Computed values

In experiments on Sc2O3 (Ia-3), the volume is 11.92 Å³/atom (diffraction). According to PET-OMAD-S (machine-learned potential), trigonal Sc2O3 [No. 164] has a volume of 10.8 Å³/atom.
According to PBE, B2 PdCa (remark: doubtful) has a mean Fermi velocity of 4.822 10⁵ m/s.
At the EAM (force field) level, PtAgCu2 [I-4m2] (remark: without LO-TO splitting) shows a highest zone-center phonon frequency of 225 cm-1.
According to BLYP, CrB-type CaSi [No. 63] (remark: doubtful) has a mean Fermi velocity of 3.324 10⁵ m/s.
According to PET-OMAD-S (machine-learned potential), PbFCl-type SrFI has an elastic constant C44 of 10.83 GPa, a Poisson's ratio (Hill average) of 0.229, a longitudinal speed of sound in a polycrystal of 2.869 km/s, a transverse speed of sound in a polycrystal of 1.702 km/s and an elastic Debye temperature of 188.8 K.
As measured, GaN (P63mc) has a thermal conductivity of 2 W/(cm K) (single crystal, 1e+18 carriers per cm³, in the basal plane, 298 K, n-type, laser flash). As measured, unstrained GaN (P63mc) has a thermal conductivity of 200 W/(m K) (along c). As measured, unstrained GaN (hexagonal, P63mc) has a thermal conductivity of 210 W/(m K). At the PET-MAD-S 1.6 (machine-learned potential) level, wurtzite GaN [No. 186] (-0.75% (0001) biaxial strain) shows a mean lattice thermal conductivity at 300 K of 222.7 W/(m K), a lattice thermal conductivity across the c axis at 300 K of 224.6 W/(m K), a lattice thermal conductivity along the c axis at 300 K of 219.1 W/(m K) and a mean lattice thermal conductivity at 300 K with a single isotope of each element of 303.3 W/(m K).
According to MACE-MPA-0 (machine-learned potential), monoclinic TiNbMo2 [No. 10] has a formation energy of -0.09 eV/atom.
In experiments on Au (Fm-3m), the volume is 16.88 Å³/atom (293 K, diffraction). According to EAM (force field), fcc Au has a volume of 17.0 Å³/atom.